Simulation summary

formula & space group & system & theory & remark & result & measured \\
\hline
hexagonal CrTaB4 & P6/mmm, no. 191 & (11-20) surface plane, d_slab = 7.6 Å & DFT-HSE06 & - & density of states within about 0.2 eV of the Fermi level 0.191 states/eV per atom; spin polarisation near the Fermi level 45.53 % & - \\
monoclinic ZrSe3 & P2_1/m, no. 11 & point defect Ru_Zr, site fraction 1/8 & DFT-HSE06 & - & computed widest gap near the Fermi level 1.073 eV; computed gap between filled and empty levels 1.073 eV & undoped ZrSe3 (P21/m): band gap 1.1 eV (single crystal, 295 K, optical absorption) \\
tetragonal AlAu4Ti3 & I4/mmm, no. 139 & (100) surface plane, d_slab = 4.4 Å & PBEsol+SOC & - & density of states within about 0.2 eV of the Fermi level 0.901 states/eV per atom; largest spin moment on one atom 0.918 μB; largest orbital moment on one atom, in size 0.013 μB & - \\
hexagonal In3AuCa3Ge2 & P-62m, no. 189 & - & PET-MAD-S 1.6 (machine-learned potential) & - & elastic constant C44 41.59 GPa; Poisson's ratio (Hill average) 0.217; longitudinal speed of sound in a polycrystal 4.095 km/s; transverse speed of sound in a polycrystal 2.462 km/s; elastic Debye temperature 283.0 K & - \\
orthorhombic Al6NiFe5 & Cmmm, no. 65 & (010) surface plane, d_slab = 6.0 Å & DFT-HSE06 & - & computed band gap 0.00 eV & - \\
Tb2Co2Al & Immm & (100) surface, 8.1 Å film & DFT-PBEsol & - & density of states within about 0.2 eV of the Fermi level 3.189 states/eV per atom; spin polarisation near the Fermi level -79.20 %; largest spin moment on one atom 5.938 μB & - \\
WReO6 & Amm2 & sheet, 2 layers & r²SCAN+rVV10 & doubtful & work function 5.91 eV & - \\
monoclinic ordered LaAl0.25Ga0.75 & C2/m, no. 12 & - & DFT-r2SCAN & - & density 6.430 g/cm³; mean distance to the nearest neighbour 2.963 Å; lattice constant a 7.714 Å; lattice constant b 9.277 Å; lattice constant c 5.715 Å; β of the conventional cell 90.36 ° & - \\
cubic Co3V & Pm-3m, no. 221 & point defect Zn_V, site fraction 1/8 & r²SCAN+SOC & - & density of states within about 0.4 eV of the Fermi level 0.964 states/eV per atom & - \\
tetragonal Ti3Se2 & I4/mmm, no. 139 & point defect P_Se, site fraction 1/10 & r²SCAN+D3(BJ) & - & density of states within about 0.4 eV of the Fermi level 0.597 states/eV per atom & - \\
MgAg2TeSe4 & Imma & - & LAK & - & density of states within about 0.4 eV of the Fermi level 0.207 states/eV per atom & - \\
tetragonal Ga2Ni9Mo & P4/mmm, no. 123 & point defect Mo_Ga^×, pure-element reservoirs, 48-atom supercell & BEEF-vdW & doubtful: it includes the strain energy of another functional's geometry & formation energy 1.66 eV & - \\
trigonal AlGa7P4As4 & P3m1, no. 156 & - & GFN1-xTB (tight binding) & - & elastic constant C44 27.45 GPa; Poisson's ratio (Hill average) 0.274; Vickers hardness (empirical estimate) 5.104 GPa & - \\
ZnNi2Mo & - & (110) thin film, approximately 7 Å thick, with W on the outermost Mo sites & HISS & - & computed band gap 0.00 eV & - \\
monoclinic Ge6Si5C & Cm, no. 8 & - & DFT-PBEsol & - & volume 19.5 Å³ per atom & - \\
Sc5AuAl4 & P4/mmm & - & DFT-HSE06 & - & computed band gap 0.00 eV & - \\
cubic BiZnTi6 & Pm-3, no. 200 & point defect In_Bi, site fraction 1/4 & DFT-r2SCAN & - & density of states within about 0.4 eV of the Fermi level 1.298 states/eV per atom & - \\
orthorhombic Al2Cu2NbTa & Amm2, no. 38 & point defect V_Nb^×, simulation box of 36 atoms & DFT-HSE06 & doubtful: the average over energy may be far from the value at the Fermi level itself, and can even change the other way & density of states within about 0.4 eV of the Fermi level 0.405 states/eV per atom & - \\
rhombohedral ZnNiBe6 & R-3m, no. 166 & (11-20) surface plane, d_slab = 9.2 Å & DFT-PBEsol & - & work function 5.07 eV & - \\
tetragonal GaAlIn6As6P2 & I4/mmm, no. 139 & - & PET-OMat-S (machine-learned potential) & - & volume 22.1 Å³ per atom & - \\
monoclinic ordered Zr0.75Ti0.25Te2 & C2/m, no. 12 & point defect V_Te^× (site 3 of 4), simulation box of 24 atoms & r²SCAN+D3(BJ) & - & mean outward shift of the defect site's first shell of neighbours 0.318 Å; largest shift of a host atom 0.414 Å & - \\
orthorhombic Cu2Y3 & Cmmm, no. 65 & (100) surface plane, d_slab = 4.4 Å & optB88-vdW & doubtful: it includes the strain energy of another functional's geometry & surface energy 1.35 J/m² & - \\
cubic Cs4ClF3 & Pm-3m, no. 221 & - & DFT-PBEsol & doubtful: the cell and its end members may not have kept one structure & energy of mixing from CsF and CsCl in the Fm-3m structure 86.17 meV/atom & - \\
cubic NiCu3Se4 & P-43m, no. 215 & - & DFT-HSE06 & - & formation energy -0.11 eV per atom & - \\
rhombohedral Sn6GaIn8 & R-3, no. 148 & point defect Si_In (13-fold site), site fraction 1/16 & DFT (LDA) & - & density of states within about 0.4 eV of the Fermi level 0.472 states/eV per atom & - \\
tetragonal Ga2In2PAs3 & P-4m2, no. 115 & point defect Be_Ga, site fraction 1/8 & DFT-r2SCAN & - & substitution energy 0.87 eV & - \\
monoclinic Ga6Ag5Mg & C2/m, no. 12 & - & DFT-PBEsol & - & density of states within about 0.4 eV of the Fermi level 0.319 states/eV per atom & - \\
monoclinic Nb6Ta2AsP7 & Pm, no. 6 & point defect Ta_Nb^× (site 2 of 6), pure-element reservoirs, 32-atom supercell & SevenNet-0 (machine-learned potential) & - & formation energy 0.13 eV & - \\
CsCl-type InPd & - & point defect Sc_In, site fraction 1/16 & AM05 & doubtful: it includes the strain energy of another functional's geometry & substitution energy -1.20 eV & - \\
monoclinic Pd5Ag3Pt2Nb2 & Cm, no. 8 & - & DFT-PBEsol & - & volume 15.4 Å³ per atom & - \\
monoclinic Mo3VNb & C2/c, no. 15 & point defect Ti_Mo (next to 7 Mo, 6 Nb and 1 V), site fraction 1/18 & r²SCAN+rVV10 & doubtful: it includes the strain energy of another functional's geometry & substitution energy 0.09 eV & - \\
hexagonal GaNi2Ca & P6_3/mmc, no. 194 & point defect V_Ni^×, simulation box of 32 atoms & DFT-r2SCAN & - & mean outward shift of the defect site's first shell of neighbours -0.020 Å; largest shift of a host atom 0.153 Å & - \\